DFT results

crystal & space group & case & expt. & functional & remark & highest Γ-point phonon frequency [cm-1] \\
\hline
zinc-blende SiGe & F-43m & - & Si0.5Ge0.5 (diamond-type random alloy, Fd-3m): highest zone-centre phonon = 490 cm⁻¹ (film, 300 K, Raman scattering) & HSE06 & without LO-TO splitting & 422 \\
intermetallic ScNbAl4 & F-43m, No. 216 & - & - & r²SCAN & without LO-TO splitting & 527 \\
Li2TlPO4 & I-42m, No. 121 & -0.5% uniaxial strain along [100] & - & LDA+SOC & without LO-TO splitting & 984 \\
RbCsPtF6 & P312 & - & - & GGA-PBEsol & without LO-TO splitting & 567 \\
Sn2ClF5 & I4mm, No. 107 & - & - & SevenNet-0 (machine-learned potential) & without LO-TO splitting & 531 \\
Mo3S4Se2 & P3m1, No. 156 & - & - & rVV10 & without LO-TO splitting & 375 \\
intermetallic TaWRu4Rh2 & P4/mmm, No. 123 & - & - & GGA-PBEsol & without LO-TO splitting & 233 \\
CsErS2 (cesium erbium sulfide) & R-3m, No. 166 & - & - & r²SCAN & without LO-TO splitting & 269 \\
Ba2CaB2Te2Se4 & P-1, No. 2 & - & - & SevenNet-0+D3(BJ) (machine-learned potential) & without LO-TO splitting & 647 \\
Ga2Se2Te & R-3m & - & - & r²SCAN+rVV10 & without LO-TO splitting & 236 \\
CaMn2Si2N & I4/mmm & - & - & GGA-PBEsol & not the ground state; without LO-TO splitting & 968 \\
Ba2LaSbO6 & Fm-3m & - & - & PET-OMat-S (machine-learned potential) & without LO-TO splitting & 708 \\
RbMgSb & P4/nmm & - & - & r²SCAN & without LO-TO splitting & 262 \\
ScSbS2 & C2/c, No. 15 & - & - & SevenNet-0 (machine-learned potential) & without LO-TO splitting & 335 \\
CuAuIn4 & P4/mmm & - & - & HSE06 & without LO-TO splitting & 160 \\
Ba4SeTe3 & Pmmm & - & - & LDA & without LO-TO splitting & 124 \\
intermetallic Fe3Zn & Pm-3m, No. 221 & - & - & HSE06 & without LO-TO splitting & 250 \\
ordered Cd0.5Hg0.5O & R-3m, No. 166 & - & - & r²SCAN & without LO-TO splitting & 651 \\
L12 CrPt3 & - & +1.5% biaxial strain in the (001) plane & - & LDA & without LO-TO splitting & 204 \\
TaCo2Ni & P4/mmm & on the lattice of TaRh2Ni & - & GGA-PBEsol & without LO-TO splitting & 188 \\
AuNiO2 (gold nickel oxide) & R-3m, No. 166 & - & - & GGA-PBEsol & without LO-TO splitting & 570 \\
CaClI & C2/m & -3% uniaxial strain along [001] & - & HSE06+D3 & without LO-TO splitting & 245 \\
intermetallic La3Zn2Ga & P4/mmm, No. 123 & +0.75% biaxial strain in the (100) plane & - & GGA-PBEsol & without LO-TO splitting & 123 \\
B20 RuGe & - & +2% uniaxial strain along [111], other dimensions held & - & GGA-PBEsol & without LO-TO splitting & 296 \\
ordered Mg0.8Zn0.2O & I4/mmm, No. 139 & - & - & PET-OMat-S (machine-learned potential) & without LO-TO splitting & 618 \\
CaRu2Zn2B (calcium ruthenium zinc boride) & P4/mmm, No. 123 & - & - & PET-OMat-S (machine-learned potential) & without LO-TO splitting & 510 \\
In2GaAlSb4 (indium gallium aluminum antimonide) & Pm, No. 6 & - & - & GGA-PBEsol & without LO-TO splitting & 303 \\
SiC (silicon carbide) & P3m1, No. 156 & - & SiC (3C (zinc blende), F-43m): highest zone-centre phonon = 797.5 cm⁻¹ (292 K, FTIR reflectance) & non-SCC DFTB (tight binding) & without LO-TO splitting & 803 \\
Sc2GaSi2 & P4/mbm & - & - & HSE06 & without LO-TO splitting & 458 \\
YGaAl2N4 (yttrium gallium aluminum nitride) & Pmm2, No. 25 & +1.2% uniaxial strain along [010] & - & r²SCAN & without LO-TO splitting & 723 \\
intermetallic VRuIrGa & F-43m, No. 216 & - & - & GGA-PBEsol & without LO-TO splitting & 224 \\
Zr3Mg2 & R-3m & on the lattice of Ti3Mg2 & - & MACE-MPA-0 (machine-learned potential) & without LO-TO splitting & 326 \\